At the LDA level, Cs3TlSn2Cl12 [P-4m2] (remark: doubtful: it includes the strain energy of another functional's geometry) shows an E_f of -1.67 eV/atom.
At the PBEsol level, a Ge substitutional on Si (GeSi) in CrB-type CaSi (1 in 16) shows an a-axis length of 4.482 angstrom, a lattice constant b of 10.66 angstrom, a unit-cell parameter c of 3.873 angstrom, an average distance from the dopant site to its 2 nearest neighbors of 2.495 angstrom and a change in average atomic volume of 0.251 %.
According to PBEsol, a film with its surfaces parallel to the (110) planes of CoAl (about 10 Å thick) has a work function of 4.95 eV.
According to vdW-DF, the (0001) surface of alpha-quartz SiO₂ [P3₂21, No. 154] (7.3 Å film) has a calculated electronic band gap of 3.52 eV. In experiments on bulk SiO2 (quartz, P3121), the band gap is 9.0 eV (approximate).
At the MACE-MPA-0 (machine-learned potential) level, AgTlTe [Pnma, No. 62] shows an E_f of -0.24 eV/atom. Measurements on AgTlTe (Pnma) find a formation enthalpy of -63.59 kJ/mol, or -0.2197 eV/atom (298 K, EMF).
According to PBEsol, the (100) surface of Ta₂Nb₃WC₆ [C2/m, No. 12] (14.1 Å film) has a calculated electronic band gap of 0.00 eV.
At the r2SCAN+D3(BJ) level, a sheet of α-PtO2 [P-3m1] (1 layer) shows a calculated direct gap E_g,dir of 2.517 eV.
At the PBE level, a sheet of TiW2SSe5 shows an ionization potential of 5.56 eV.
At the HSE03 level, the (001) surface of TiO₂(B) [C2/m, No. 12] (12.7 Å film) shows an E_vac − E_CBM of 4.04 eV. When TiO2 (rutile, P42/mnm) is measured, the electron affinity is 4 eV (single crystal, vacuum-reduced n-type, derived using Au work function 4.9 eV, Au Schottky barrier height).
At the r2SCAN level, the (111) surface of K [Im-3m] (16.6 Å film) (remark: doubtful: the k-mesh, or the interpolation on it, may be too coarse) shows a density of states N(E) averaged over approximately E_F ± 0.2 eV of 0.864 states/eV per atom.
According to PBEsol, a neutral In vacancy (4-fold site) in In2Al4N5P [P3m1] (36-atom cell) has an average displacement of first-nearest-neighbor atoms away from the defect site of 0.121 angstrom and a largest displacement of a host atom of 0.436 angstrom.
According to HSE06@PBE, a 2D sheet of LaYO₂I₂ [Imma, No. 74] (1 layer) has an E_vac − E_CBM of 2.15 eV.